Simulation summary

Formula	Symmetry	System	Method	Remark	Highest-frequency Γ mode without LO–TO splitting [1/cm]	observed
MoWTe₄	-	atomically thin sheet, +0.75% biaxial strain in its plane	Stillinger-Weber (force field)	without LO-TO splitting	315	-
PbFCl-type CaHBr	-	+2% biaxial strain in the (001) plane	revPBE+D3(BJ)	without LO-TO splitting	997	-
Ge₅Si₃	P3m1	at 6 GPa	GFN1-xTB (tight binding)	without LO-TO splitting	485	-
La₃Sc₃Tl₂C₂	P4̄m2	-	PET-OMat-S (machine-learned potential)	without LO-TO splitting	495	-
Cu₃In₃N₂Bi₂	P4mm	-	PET-OMat-S (machine-learned potential)	without LO-TO splitting	463	-
MoNbS₃Se	Pm	-	GFN1-xTB (tight binding)	without LO-TO splitting	367	-
hexagonal ZnS	-	-1% biaxial strain in the (0001) plane	PBE	without LO-TO splitting	325	unstrained ZnS (F-43m): highest zone-centre phonon 277 cm⁻¹ (Raman scattering at room temperature)
ZrMnNi₂	Amm2	-	PET-OMat-S (machine-learned potential)	without LO-TO splitting	255	-
CdMgSSe	P3m1	-	PET-OMAD-S (machine-learned potential)	without LO-TO splitting	352	-
TaNb₃V₂C₃	Cm	-	MACE-MPA-0 (machine-learned potential)	without LO-TO splitting	607	-
Ta₂AsP	Imm2	+4.5% uniaxial strain along [010]	PBE	without LO-TO splitting	376	-
HgCd₅Se₂Te₄	P3m1	-	PET-OMat-S (machine-learned potential)	without LO-TO splitting	176	-